Calculated properties

In experiments on NaBH4 (P42/nmc), the bulk modulus is 22.2 GPa (tetragonal). We ran LAK on NaBH4 (P42/nmc) and found that its compression modulus is 25 GPa.
Measurements on CaSi2O5 (C2/c) find a bulk modulus of 178.2 GPa (titanite structure, A2/a, isothermal, high-pressure phase, K' fixed at 4, high-pressure X-ray diffraction). When titanite-type CaSi2O5 (C2/c) is calculated with rev-vdW-DF2, Reuss's bound, as under hydrostatic pressure, the compression modulus is 162 GPa.
Measurements on PbBi2S4 (Pnma) find a bulk modulus of 43.9 GPa (galenobismutite, single crystal, single-crystal X-ray diffraction). We ran optB88-vdW, Reuss's bound, as under hydrostatic pressure on orthorhombic PbBi₂S₄ (Pnma, No. 62) and found that its compression modulus is 46 GPa.
When ZnF2 (P42/mnm) is measured, the bulk modulus is 105.15 GPa (rutile, 296 K, adiabatic, Hill average from single-crystal elastic constants, ultrasonic pulse). We ran PBE0 on rutile ZnF2 (P42/mnm) and found that its compression modulus is 109 GPa.
Measurements on Sr (Fm-3m) find a bulk modulus of 11.83 GPa (isothermal, piston-cylinder compression). We ran vdW-DF2 on face-centered cubic Sr and found that its compression modulus is 12 GPa.
Experiment gives CaMgSiO4 (Pnma) a bulk modulus of 113 GPa (monticellite, 300 K). We ran BLYP on CaMgSiO₄ olivine and found that its compression modulus is 95 GPa.
In the lab, GaAs (F-43m) shows a bulk modulus of 75 GPa (cubic). We ran vdW-DF2 on zinc-blende GaAs (F-43m) and found that its compression modulus is 45 GPa.
In the lab, Ta4AlC3 (P63/mmc) shows a bulk modulus of 261 GPa (high-pressure X-ray diffraction). When hexagonal Ta₄AlC₃ (P6₃/mmc, No. 194) is calculated with r2SCAN, the compression modulus is 248 GPa.
Experiment gives BiFeO3 (R3c) a bulk modulus of 100 GPa (powder, synchrotron XRD in a diamond anvil cell at room temperature). When alpha-BiFeO₃ is calculated with r2SCAN, the compression modulus is 111 GPa.
As measured, CsH (Fm-3m) has a bulk modulus of 7.6 GPa (X-ray diffraction). We ran PBEsol on B1 CsH and found that its compression modulus is 10 GPa.
In the lab, YbS (Fm-3m) shows a bulk modulus of 74 GPa. We ran LAK on NaCl-type YbS and found that its compression modulus is 68 GPa.
As measured, TiO2 (P42/mnm) has a bulk modulus of 211.5 GPa (rutile, adiabatic). We ran PBEsol on rutile TiO₂ and found that its compression modulus is 228 GPa.
In experiments on EuS (Fm-3m), the bulk modulus is 61 GPa (cubic). When rock-salt EuS (Fm-3m) is calculated with PBE, the compression modulus is 52 GPa.
Measurements on Ni2SiO4 (Fd-3m) find a bulk modulus of 227 GPa (single crystal, single-crystal X-ray diffraction in a diamond cell). When Ni2SiO4 (Fd-3m) is calculated with PET-OMat, Reuss's bound at 300 K, on a structure that the potential relaxed and DFT didn't, the compression modulus is 190 GPa.
Measurements on CuH (P63mc) find a bulk modulus of 72.5 GPa (298 K, DAC XRD compression). We ran AM05 on CuH (P63mc) and found that its compression modulus is 125 GPa.
In the lab, Mg3Bi2 (P-3m1) shows a bulk modulus of 37 GPa (trigonal CaAl2Si2-type, 300 K, equation of state fit to powder XRD). We ran PBE+D3 on alpha-Mg₃Bi₂ (P3̄m1, No. 164) and found that its compression modulus is 41 GPa.
When cyanospinel K₂Hg(CN)₄ is calculated with r2SCAN+D3, the compression modulus is 18 GPa.
When Mo2BC (Cmcm) is calculated with r2SCAN, the compression modulus is 333 GPa.
As measured, ZnS (F-43m) has a bulk modulus of 77.6 GPa (zincblende). We ran PBE on zinc-blende ZnS and found that its compression modulus is 69 GPa.
In experiments on MgO (Fm-3m), the bulk modulus is 162.2 GPa (298 K, isothermal). We ran PET-OMAD, Reuss's bound at 300 K, on a structure that the potential relaxed and DFT didn't on MgO (Fm-3m) and found that its compression modulus is 147 GPa.
When rhombohedral Bi₂MnTe₄ (R3̄m, No. 166) is calculated with rev-vdW-DF2, the compression modulus is 33 GPa.
In the lab, Li (Im-3m) shows a bulk modulus of 11.6 GPa (isothermal). When bcc Li is calculated with PBEsol, the compression modulus is 14 GPa.
When rhombohedral Tl₃AsSe₃ (R3m, No. 160) is calculated with optB86b-vdW, the compression modulus is 23 GPa.
Experimentally, CaMg(CO3)2 (R-3) has a bulk modulus of 94.9 GPa (dolomite, single crystal, 298 K, adiabatic). We ran r2SCAN on dolomite (CaMg(CO₃)₂) and found that its compression modulus is 99 GPa.
In the lab, CaFeSi2O6 (C2/c) shows a bulk modulus of 119 GPa (hedenbergite, powder, isothermal, pressure derivative assumed 4, static compression). When hedenbergite (CaFeSi₂O₆) is calculated with rVV10, the compression modulus is 120 GPa.
Experimentally, BaSO4 (Pnma) has a bulk modulus of 58.9 GPa (barite, isotropic polycrystal average). When BaSO4 (Pnma) is calculated with MS2, the compression modulus is 56 GPa.
In experiments on InVO4 (Cmcm), the bulk modulus is 69 GPa (powder, synchrotron X-ray diffraction in a diamond-anvil cell). We ran BEEF-vdW on InVO₄-III and found that its compression modulus is 77 GPa.
We ran r2SCANh, Reuss's bound, as under hydrostatic pressure on orthorhombic CeNiC₂ (Amm2, No. 38) and found that its compression modulus is 132 GPa.
In the lab, FeS2 (Pa-3) shows a bulk modulus of 142.7 GPa (pyrite, 298 K, adiabatic, from single-crystal constants). When cubic FeS₂ is calculated with OFR2, the compression modulus is 166 GPa.
In experiments on SiC (F-43m), the bulk modulus is 210 GPa (β (cubic)). We ran r2SCAN, Reuss's bound at 300 K on 3C-SiC (F4̄3m, No. 216) and found that its compression modulus is 221 GPa.
When Bi4Si3O12 (I-43d) is calculated with BLYP, the compression modulus is 46 GPa.
In experiments on SrSe (Fm-3m), the bulk modulus is 45 GPa. We ran LAK on rock-salt SrSe (Fm3̄m, No. 225) and found that its compression modulus is 47 GPa.